Calculations on B₄Sb₃P (space group P-43m, No. 215) with DFT (PBEsol) yield a volume of 16.1 Å³ per atom. With PBE+D3(BJ), we obtain for Mg2ZnCdCl8 (space group P-1) a volume of 22.8 Å³ per atom. Calculations on ordered Hf₀.₅Zr₀.₅N (space group P4/mmm, No. 123) with SevenNet-0 (machine-learned potential) yield a volume of 12.0 Å³ per atom. Calculations on Na₂Se₂S (space group Cmc2₁, No. 36) with DFT-LDA yield a volume of 22.2 Å³ per atom. With r2SCAN+D3(BJ), we obtain for In₆Se₅S (space group Cm, No. 8) a volume of 29.0 Å³ per atom. Calculations on CoPtNi (space group Imm2) with SevenNet-l3i5 (machine-learned potential) yield a volume of 12.5 Å³ per atom. Calculations on NiAg (space group P-6m2, No. 187) with PET-OMat-S (machine-learned potential) yield a volume of 14.3 Å³ per atom. Calculations on PdPtGeSi (space group Pmn21) with DFT (PBEsol) yield a volume of 15.4 Å³ per atom. Calculations on La2Pt2BiSb (space group P-4m2) with DFT (PBE) yield a volume of 27.9 Å³ per atom. Calculations on Pb₄C₃Ge (space group P-43m, No. 215) with MACE-MPA-0 (machine-learned potential) yield a volume of 22.1 Å³ per atom. As measured, NiAl (Pm-3m) has a volume of 11.96 Å³/atom (diffraction). With MEAM (force field), we obtain for B2 nickel monoaluminide a volume of 11.9 Å³ per atom. Calculations on PbHgTe₂ (space group R3m, No. 160) with r2SCAN+D3(BJ) yield a volume of 38.3 Å³ per atom. When TiRh (P4/mmm) is measured, the volume is 14.95 Å³/atom (diffraction). Calculations on TiRh (space group P-6m2, No. 187) with DFT (PBEsol) yield a volume of 14.6 Å³ per atom. With DFT (PBEsol), we obtain for TaNbSe₅ (space group P2/m, No. 10) a volume of 28.0 Å³ per atom. When GeO2 (P3221) is measured, the volume is 13.53 Å³/atom (diffraction). With rigid-ion Morse (force field), we obtain for α-quartz germanium(IV) oxide (space group P3₂21, No. 154) a volume of 16.6 Å³ per atom. Calculations on HfSSe (space group Cm, No. 8) with rev-vdW-DF2 yield a volume of 23.5 Å³ per atom. With r2SCAN+rVV10, we obtain for chromium(III) oxide chloride (CrOCl) (space group Pmmn, No. 59) a volume of 15.7 Å³ per atom. Calculations on Si₅C₃ (space group P-43m, No. 215) with DFT-LDA yield a volume of 12.1 Å³ per atom. Calculations on Ge₅Sn₂C₅ (space group Pm, No. 6) with DFT (PBEsol) yield a volume of 15.7 Å³ per atom. With DFT (PBEsol), we obtain for GaAl₅As₆ (space group Pmm2, No. 25) a volume of 22.8 Å³ per atom. With r2SCAN meta-GGA, we obtain for ordered Sn₀.₂₅Si₀.₇₅ (space group C2/m, No. 12) a volume of 23.3 Å³ per atom. With PET-OMAD-S (machine-learned potential), we obtain for ordered Ge₀.₇₅Si₀.₂₅ (space group P6₃mc, No. 186) a volume of 22.0 Å³ per atom. With DFT-LDA, we obtain for B4N3P (space group R-3m) a volume of 10.8 Å³ per atom. In the lab, ZrC (Fm-3m) shows a volume of 12.98 Å³/atom (298 K, diffraction). With DFT (PBE), we obtain for B1 zirconium(IV) carbide a volume of 13.0 Å³ per atom.